DFT results

We ran PBEsol on C16 Zr₂Fe (sheared by +1.12% between the [001] and [110] axes) and found that its D(E) averaged from about 0.2 eV below to about 0.2 eV above E_F is 1.007 states/eV per atom, its strain energy is 0.179 meV atom⁻¹ and its tangential stress is 0.290 GPa.
We ran PET-OMat-S (machine-learned potential) on CaFe2PAs (P3m1) (at 4 GPa) and found that its average volume per atom is 16 Å3/atom.
We ran HSE06@PBE on CaZrO3 (P3m1) (+2% biaxial strain in the (0001) plane) and found that its calculated bandgap energy is 5.5 eV.
Experimentally, Bi (R-3m) has a bulk modulus of 34.2 GPa (at 4.2 K, from ultrasonic wave velocities, on a single crystal). When simple cubic bismuth (No. 221) is calculated with r²SCAN, the bulk modulus is 52 GPa.